Task: estimate the r²SCAN+D3(BJ)-ATM result for rhombohedral rubidium tantalate (space group R3m).
Answer: average volume per atom 13.2 Å³/atom
Measurements on RbTaO3 (C2/m) find a volume of 16.53 Å³/atom (diffraction).

Q: What does PET-OMat-S (machine-learned potential) give for cubic BAs (space group F-43m)?
A: The average volume per atom is 14.0 Å³/atom.
In experiments on BAs (F-43m), the volume is 13.63 Å³/atom (diffraction).

Q: What does GFN1-xTB (tight binding) give for trigonal AlB$_{3}$N$_{4}$ (space group P3m1) (+2% (11$\bar{2}$0) biaxial strain)?
A: The average volume per atom is 7.5 Å³/atom.

Q: What does LDA give for monoclinic Bi$_{3}$SbSe$_{3}$Te$_{3}$ (space group Cm) (+2% (001) biaxial strain)?
A: The average volume per atom is 30.4 Å³/atom.

Q: What does vdW-DF-cx give for rhombohedral CdHgSSe (space group R3m) (-4.5% (0001) biaxial strain)?
A: The average volume per atom is 25.5 Å³/atom.

Task: estimate the PBE result for tetragonal Sr$_{2}$MnReSb$_{4}$ (space group I$\bar{4}$m2).
Answer: average volume per atom 26.9 Å³/atom

Q: What does LDA give for orthorhombic InGaTe$_{2}$ (space group I222) (at 3 GPa)?
A: The average volume per atom is 25.3 Å³/atom.

Task: estimate the PET-OMAD-S (machine-learned potential) result for CsCl-type PdMg (space group Pm$\bar{3}$m).
Answer: average volume per atom 15.5 Å³/atom
Measurements on it find a volume of 15.78 Å³/atom (diffraction).

Q: What does PBE+D3(BJ) give for TeCrO6 (space group Pm)?
A: The average volume per atom is 14.5 Å³/atom.

Task: estimate the PBEsol result for Cu4Cl3Br (space group P3m1) (+1.2% uniaxial strain along [1-100]).
Answer: average volume per atom 19.3 Å³/atom

Task: estimate the PET-OMat-S (machine-learned potential) result for tetragonal CoCuInAl (space group P4mm).
Answer: average volume per atom 14.3 Å³/atom

Task: estimate the PW91 result for auricupride (AuCu$_{3}$).
Answer: average volume per atom 13.5 Å³/atom
Experimentally, it has a volume of 13.08 Å³/atom (diffraction).

Task: estimate the LDA result for wurtzite-derived zinc silicon nitride.
Answer: average volume per atom 10.1 Å³/atom

Q: What does PBE give for orthorhombic Lu$_{2}$Co$_{2}$Al (space group Fdd2)?
A: The average volume per atom is 17.7 Å³/atom.

Task: estimate the PET-OMAD-S (machine-learned potential) result for MgNiH2 (space group P4/mmm) (+2% biaxial strain in the (001) plane).
Answer: average volume per atom 8.4 Å³/atom

Task: estimate the PBE+D3(BJ) result for trigonal elemental selenium (space group P3$_{1}$21) (+1% (0001) biaxial strain).
Answer: average volume per atom 24.8 Å³/atom
As measured, unstrained Se (P3221) has a volume of 27.10 Å³/atom (diffraction).

Q: What does optB88-vdW give for tetragonal RuIrGeSi (space group P4mm)?
A: The average volume per atom is 14.1 Å³/atom.

Q: What does LDA give for tetragonal LaCu$_{2}$Ge$_{2}$ (space group I4/mmm) (at 8 GPa)?
A: The average volume per atom is 16.1 Å³/atom.

Task: estimate the PBEsol result for SrPbTi2O6 (space group P4/mmm) (+0.75% biaxial strain in the (001) plane).
Answer: average volume per atom 12.0 Å³/atom

Task: estimate the PBEsol result for Fe3Ga3N4Cl4 (space group Imm2) (+0.8% biaxial strain in the (001) plane).
Answer: average volume per atom 14.5 Å³/atom

Task: estimate the MACE-MPA-0 (machine-learned potential) result for orthorhombic Fe$_{3}$NiB$_{2}$ (space group Fmm2) (uniaxial strain ∥ [001]: -2%).
Answer: average volume per atom 8.9 Å³/atom

Task: estimate the RPBE result for TaV$_{2}$ Laves phase (space group Fd$\bar{3}$m).
Answer: average volume per atom 15.4 Å³/atom
Measurements on it find a volume of 15.29 Å³/atom (diffraction).

Task: estimate the PBEsol result for rhombohedral Ga$_{4}$Al$_{3}$NAs$_{6}$ (space group R3m) (at 1.5 GPa).
Answer: average volume per atom 20.7 Å³/atom

Q: What does MACE-MPA-0 (machine-learned potential) give for tetragonal TaNb$_{3}$Co$_{8}$ (space group P$\bar{4}$m2)?
A: The average volume per atom is 12.8 Å³/atom.